Calculated properties

wurtzite BN by r²SCAN+rVV10 → formation energy from the elements -1.4 eV/atom [experiment: formation enthalpy -263.2 kJ/mol (powder, 298.15 K, fluorine bomb calorimetry)]
layered perovskite Cs₃Sb₂Br₉ by r²SCAN → formation energy from the elements -1.4 eV/atom
SrAgAs (strontium silver arsenide) (P6₃/mmc) by r²SCAN → formation energy from the elements -0.9 eV/atom
Ba₄PbBr₁₀ (barium lead bromide) (Immm) by r²SCAN+rVV10 → formation energy from the elements -2.2 eV/atom